Calculated properties

Q: What does DFT (PBEsol) give for Ir2S3 (No. 60)?
A: The lattice constant a is 8.427 Å and the lattice constant c is 6.119 Å.

Q: What does DFT (r2SCAN) give for CoGa2O4 (Imma)?
A: The lattice constant a is 5.771 Å, the lattice constant b is 5.925 Å and the lattice constant c is 8.363 Å.

Task: estimate the r2SCAN+rVV10 result for akimotoite (MgSiO3) (No. 148).
Answer: lattice constant a 4.724 Å and lattice constant c 13.521 Å
In experiments on MgSiO3 (R-3), a = 4.728, c = 13.558 Å (single crystal, single-crystal X-ray diffraction).

Q: What does DFT (PBEsol) give for orthorhombic FeSi2?
A: The lattice constant a is 9.783 Å, the lattice constant b is 7.708 Å and the lattice constant c is 7.745 Å.
Experimentally, FeSi2 (Cmce) has a = 9.877, b = 7.814, c = 7.83 Å (beta, orthorhombic, Cmce setting, powder XRD, on the paper's own axes).